First-principles data

Calculations on LiSr2LaSe4 (P2/m) with HISS yield a mean atomic volume of 28.6 Å³/atom. With PET-OMAD-S (machine-learned potential), we obtain for LaPt3B (Pm-3m) a mean atomic volume of 16.9 Å³/atom. Measurements on unstrained GeO2 (P3121) find a volume of 13.54 Å³/atom (298 K, diffraction). Calculations on α-quartz GeO2 (-0.8% uniaxial strain along [1-100]) with MACE-MPA-0+D3(BJ) (machine-learned potential) yield a mean atomic volume of 13.7 Å³/atom. Calculations on BaInGa3 (I-4m2) with r2SCAN-L yield a mean atomic volume of 24.4 Å³/atom. Calculations on KAg2Cu3P2 (R-3m) with DFT-HSE06 yield a mean atomic volume of 19.6 Å³/atom. With DFT-PBEsol, we obtain for NaCuHgSnSe4 (I-4) (-2.4% biaxial strain in the (110) plane) a mean atomic volume of 26.3 Å³/atom. Calculations on ordered Mg0.25Cd0.25Hg0.25Zn0.25O (Cm) with MACE-MPA-0 (machine-learned potential) yield a mean atomic volume of 14.7 Å³/atom. Calculations on Cs2NaRhI4Br2 (C2/m) with MACE-MPA-0+D3(BJ) (machine-learned potential) yield a mean atomic volume of 37.9 Å³/atom. Calculations on ScTaGa (P4/nmm) with TM yield a mean atomic volume of 19.1 Å³/atom. Calculations on Ta2IrCo5 (Amm2) with rMS-RPBEl yield a mean atomic volume of 12.3 Å³/atom. Calculations on Ir2CuAl (P4mm) with DFT-HSE06 yield a mean atomic volume of 13.2 Å³/atom. Calculations on HfCuSn (P-6m2) with DFT-PBEsol yield a mean atomic volume of 18.0 Å³/atom.